GGA-PBEsol predicts that SrSnTeO$_6$ [P312] (remark: without LO-TO splitting) has a top zone-centre optical mode of 660 cm-1.
AM05 gives GeSiC [P-3m1] a density of states within about 0.2 eV of the Fermi energy of 0.135 states/eV per atom.
r²SCAN predicts that WC-type ZrS ((10-10)-plane biaxial strain: +2%) (remark: without LO-TO splitting) has a top zone-centre optical mode of 310 cm-1.
r²SCAN gives wurtzite CdO [P63mc] (+1.5% biaxial strain in the (10-10) plane) a unit-cell edge length c of 5.710 angstrom, a mass per unit volume of 6.512 g/cm3, an average nearest-neighbor distance of 2.194 angstrom, a shortest O–X distance (X in the first shell) of 2.194 angstrom, a maximum distance from O to its first-shell neighbors of 2.220 angstrom and a strain perpendicular to the (10-10) plane of -2.192 %. When unstrained CdO (Fm-3m) is measured, the density is 8.15 g/cm³ (293 K, crystalline).
GGA-PBEsol gives NiAs-type IrSn a lowest zone-center optical phonon frequency (negative if imaginary) of 104.9 cm-1.
r2SCAN+rVV10+SOC predicts that TaIr$_5$ [Cmmm] ((001)-plane biaxial strain: -0.75%) has a cell volume per atom of 14.4 Å3/atom.
r2SCAN+D3(BJ) predicts that CuI [Cmme] (remark: without LO-TO splitting) has a top zone-centre optical mode of 244 cm-1. In the lab, CuI (F-43m) shows a highest zone-centre phonon of 133 cm⁻¹ (single crystal, 80 K, Raman).
SG4 predicts that BaMg$_2$O$_3$ [Immm] ((100)-plane biaxial strain: +0.8%) has a cell volume per atom of 13.2 Å3/atom.